## orthorhombic MgSiN2 (Pna21), (010) surface, 9.7 Å thick film
PBE results
computed VBM–CBM gap: 2.88 eV
experimental value: bulk MgSiN2 (wurtzite-type superstructure, orthorhombic, Pna21): band gap = 5.6 eV (powder, X-ray absorption and emission spectroscopy)

## ordered Hf0.8Zr0.2N (Immm), (010) surface, 4.5 Å thick film
optB88-vdW results
mean density of states in a window of roughly ±0.2 eV centred on E_F: 0.495 states/eV per atom